crystal & symmetry & case & method & remark & result & measured \\
\hline
PbZrO3 & No. 161 & - & PET-OMAD-S (machine-learned potential) & - & atomic volume 14.2 Å^3/atom & PbZrO3 (Pbam): volume 14.25 Å³/atom (300 K, diffraction) \\
β-Ga2O3 & C2/m & at 15 GPa & PBEsol & - & atomic volume 9.8 Å^3/atom & Ga2O3 (C2/m) at ambient pressure: volume 10.44 Å³/atom (273 K, diffraction) \\
LaAgTe & No. 129 & - & r2SCAN & - & E_form -1.04 eV atom⁻¹ & - \\
Cs2NaLiSe2 & No. 115 & - & G0W0+BSE & - & RI at 589 nm (incl. excitons) 2.135 & - \\
GaAl2NP2 & P3m1 & +0.5% biaxial strain in the (0001) plane & PET-OMAD-S (machine-learned potential) & - & energy difference ΔE with respect to the unstrained lattice 0.507 meV atom⁻¹; ⟨σ∥⟩ (tension positive) 0.976 GPa & - \\
HfZr3Ir4As4 & No. 215 & - & AM05 & - & E_form -0.90 eV atom⁻¹ & - \\
ScAgCuIn & No. 216 & -2% biaxial strain parallel to (001) & HSE06 & - & calculated VBM–CBM gap 0.00 eV & - \\
AlGaV2O8 & No. 12 & - & r2SCAN & - & static k value 9.8 & - \\
MgY2Cu & No. 99 & - & WC & - & electronic density of states near the Fermi level (within about 0.2 eV) 1.319 states/eV per atom; ⟨vF⟩ 2.905 10⁵ m/s & - \\
Cd3HgTe4 & No. 215 & - & r2SCAN & - & length of lattice vector a 6.561 Å; D_calc 6.162 g/cm³; mean distance to the closest neighbouring atom 2.840 Å & - \\
MgGeAs2 & I-42d & at 1.5 GPa & r2SCAN & without LO-TO splitting & top zone-centre optical mode 304 cm^-1 & - \\
Ca2SiGeO6 & Fm-3m & - & r2SCAN+D3(BJ) & - & E_form -2.83 eV atom⁻¹ & - \\
LuInB2O6 & No. 148 & - & r2SCAN & - & D_calc 6.184 g/cm³; mean distance to the closest neighbouring atom 1.545 Å; length of lattice vector a 4.887 Å; lattice parameter c 15.87 Å; mean distance d_avg of the 6 nearest atoms from the In site 2.177 Å & - \\
AlGaSe5 & No. 82 & - & LDA+SOC & doubtful & reciprocal of the direction-averaged inverse hole effective mass 0.516 m_e & - \\
Ca3AsIBr2 & No. 123 & - & MS2 & - & calculated direct gap Eg,dir 1.808 eV & - \\
SbInO3 & No. 62 & - & PBEsol & - & reciprocal of the direction-averaged inverse hole effective mass 1.735 m_e; polycrystalline shear modulus in the Voigt-Reuss-Hill approximation 55.14 GPa; VRH-averaged elastic modulus E 144.1 GPa; highest phonon frequency at q = 0 for the cell used in the calculation 574.4 cm^-1; Poisson's ratio from the Hill-averaged bulk and shear moduli 0.307; isotropic aggregate VP 5.279 km/s & - \\
Sc2Zr3Zn2 & No. 160 & - & PBEsol & doubtful: the average over energy may be far from the value at the Fermi level itself, and can even change the other way & electronic density of states near the Fermi level (within about 0.2 eV) 0.624 states/eV per atom & - \\
PdAuAgIn2 & No. 156 & - & LDA & - & atomic volume 19.3 Å^3/atom & - \\
MgLi5 & No. 189 & lattice parameters set to MgSn5 values & HSE06 & - & electronic density of states near the Fermi level (within about 0.2 eV) 0.437 states/eV per atom & - \\
RhGaS & Pmn21 & - & GAM & - & atomic volume 17.4 Å^3/atom & - \\
HfIrCu & No. 63 & - & HSE06 & - & lowest zone-center optical phonon frequency (negative if imaginary) 82.86 cm^-1 & - \\
InAl3N3Sb & No. 6 & - & SevenNet-0 (machine-learned potential) & doubtful: it relaxed to a cell whose proportions differ from the given one's by over 8% & bulk modulus K 50 GPa & - \\
CsGaSe2 & No. 15 & under 1 GPa & PBEsol & - & calculated direct gap Eg,dir 2.617 eV & - \\
LaNiIn3 & I-4m2 & - & r2SCAN & - & atomic volume 23.8 Å^3/atom & - \\